Calculated properties

DFT (r2SCAN) run on K3Sr(CO3)(PO4) [P21/m] finished: mean atomic volume = 16.1 Å3/atom
DFT (r2SCAN) run on Na4Tb3PuS8 [R-3m] finished: mean atomic volume = 23.1 Å3/atom
DFT (r2SCAN) run on KGd(CO3)F2 [Fddd, No. 70] finished: mean atomic volume = 13.3 Å3/atom [observed: volume = 13.38 Å³/atom (diffraction)]
DFT (r2SCAN) run on FeNi2Ir [I-4m2] finished: mean atomic volume = 11.9 Å3/atom